Computed values

SiS2 (P63/mmc); rVV10; formation enthalpy: -0.17 eV atom⁻¹ [measured: SiS2 (Ibam): formation enthalpy = -250 kJ/mol, or -0.88 eV/atom (298 K, thermochemical tables)]
Mg<sub>3</sub>NbAu<sub>4</sub> (P4/mmm); SCAN; formation enthalpy: -0.62 eV atom⁻¹
HgMgSeTe (Pmn21); DFT (r2SCAN); formation enthalpy: -0.76 eV atom⁻¹
Co3Pd2Si5 (C2/m); DFT (r2SCAN); formation enthalpy: -0.26 eV atom⁻¹